We ran PBEsol on a gadolinium atom occupying a tantalum lattice site in rhombohedral Ba2BiO6Ta (1/4 substitution) and found that its lattice constant a is 6.081 Å, its lattice constant c is 14.70 Å, its mean distance from the doped site to its 6 nearest neighbours is 2.197 Å and its change in volume per atom is 1.046 %.
When the (110) surface of CaLa2Mg [P4/mmm] (film thickness 11.3 Å) is calculated with MVS, the work function is 2.95 eV.
When a molybdenum atom occupying a gallium lattice site in chalcopyrite AgGaS2 [I-42d] (1/10 substitution) is calculated with GW (G0W0 from r2SCAN), the calculated gap between filled and empty levels is 0.506 eV.
We ran BLYP on Cd substituting for Ga in Fe6IrGa [R-3m] (1 in 4) and found that its density of states within about 0.4 eV of the Fermi level is 0.891 states/eV per atom, its spin polarisation near the Fermi level is -17.96 %, its net spin moment of the cell is 59.08 μB and its largest spin moment on one atom is 2.469 μB.
As measured, IrSn (P63/mmc) has a volume of 19.05 Å³/atom (diffraction). When IrSn [Cmcm] is calculated with PBEsol, the volume is 19.1 Å³ per atom.
When the (010) surface of AsBa2HgSb [P2_1/m] (film thickness 14.1 Å) is calculated with PBEsol, the surface energy is 0.61 J/m².
When Br6CsRbSn [F-43m] is calculated with MACE-MPA-0+D3(BJ) (machine-learned potential), the transverse speed of sound in a polycrystal is 1.250 km/s and the elastic Debye temperature is 126.7 K.
We ran r2SCAN on the (110) surface of AgAuMg2 [Fm-3m] (film thickness 13.9 Å) and found that its mean distance to the nearest neighbour is 2.803 Å, its distance between the film's outermost nuclei is 11.71 Å and its shortest distance between two atoms is 2.731 Å.
We ran r2SCAN on PdCu2Si [Fmmm] and found that its volume is 12.5 Å³ per atom.
When the (110) surface of Al5Ni4Ti [P4/mmm] (film thickness 6.0 Å) is calculated with r2SCAN+rVV10, the density of states within about 0.2 eV of the Fermi level is 0.633 states/eV per atom.
When InNiPdZn [F-43m] is calculated with MACE-MPA-0 (machine-learned potential), the lowest optical phonon at the zone centre (negative if imaginary) is 119.4 cm⁻¹.
When the (10-10) surface of GaHfNi [P-62m] (film thickness 5.9 Å) is calculated with r2SCAN, the mean distance to the nearest neighbour is 2.522 Å, the distance between the film's outermost nuclei is 4.468 Å and the shortest distance between two atoms is 2.423 Å.
We ran LDA on a bismuth atom occupying a tin lattice site (site 1 of 4) in Au3CuSn4 [P-3m1] (1/24 substitution) (remark: doubtful: it includes the strain energy of another functional's geometry) and found that its substitution energy is 0.44 eV.
When W substituting for Ta in L12 TaCo3 [Pm-3m] (1 in 8) is calculated with r2SCAN+SOC, the substitution energy is 0.79 eV.
We ran SevenNet-0 (machine-learned potential) on AuBiInNi3 [P3m1] and found that its bulk modulus is 121 GPa.
When the (001) surface of rock-salt AsSc (film thickness 16.2 Å) is calculated with HSE06 (remark: doubtful: it includes the strain energy of another functional's geometry), the surface energy is 0.71 J/m².
We ran SCAN on Ba3Mg8Sr [P3m1] and found that its density of states within about 0.4 eV of the Fermi level is 0.766 states/eV per atom.
When the (100) surface of TiV5 [Cmmm] (10.8 Å film) is calculated with optB88-vdW, the work function is 4.35 eV.
When the (11-20) surface of BaMgPdSr [R3m] (film thickness 9.1 Å) is calculated with HSE06 (remark: doubtful: it includes the strain energy of another functional's geometry), the surface energy is 0.44 J/m².
When the (010) surface of Al8CuRh2 [C2/m] (film thickness 6.8 Å) is calculated with LDA, the calculated band gap is 0.00 eV.
In experiments on Cu3Sn (ε), the formation enthalpy is -31 kJ/mol (298 K). When Cu3Sn [P6_3/mmc] is calculated with r2SCAN, the formation energy is 0.02 eV per atom.
When a neutral missing silicon atom (site 2 of 2) in GeO4Si [Pmmm] (supercell size: 48 atoms) is calculated with PBEsol+SOC (remark: doubtful: the moment doesn't fit the electron count, so bands are partly filled on this k-mesh), the net spin moment of the cell is 3.419 μB, the largest spin moment on one atom is 0.372 μB and the largest orbital moment on one atom, in size is 0.001 μB.
When a neutral missing sulfur atom (site 4 of 4) in Cd5MgS4Te2 [P3m1] (pure-element reservoirs, 36-atom supercell) is calculated with r2SCAN, the formation energy is 3.12 eV.
We ran PBEsol on In substituting for Ta in B-Ta2O5 [C2/c] (1 in 8) and found that its substitution energy is 8.99 eV.
We ran r2SCAN+D3(BJ) on neutral antisite arsenic on the aluminum sublattice (site 4 of 4) in Al8As7P [R3] (pure-element reservoirs, 64-atom supercell) (remark: doubtful: it includes the strain energy of another functional's geometry) and found that its formation energy is 1.77 eV.
When AsBa8PRh2 [P-1] is calculated with PET-OMat-S (machine-learned potential), the bulk modulus is 13 GPa.
When S2Se6TaW3 [P3m1] is calculated with rev-vdW-DF2, the density of states within about 0.4 eV of the Fermi level is 0.216 states/eV per atom.
We ran PBEsol on Bi substituting for Se (next to 1 Se) in LaSe2 [P21/c] (1 in 16) (remark: doubtful) and found that its net spin moment of the cell is 0.157 μB and its largest spin moment on one atom is 0.033 μB.
We ran r2SCAN on HgSe3Zn2 [Cc] and found that its formation energy is -0.64 eV per atom.
We ran HSE06 on a neutral H interstitial in ScTi2Al4 [I4/mmm] (28-atom cell, from the pure elements) (remark: doubtful: it includes the strain energy of another functional's geometry) and found that its formation energy is -0.53 eV.
When Pd3Bi [Pmma] is calculated with r2SCAN, the density of states within about 0.4 eV of the Fermi level is 0.486 states/eV per atom.
When AlAuTa2 [P4/mmm] is calculated with r2SCAN, the density of states within about 0.4 eV of the Fermi level is 0.507 states/eV per atom.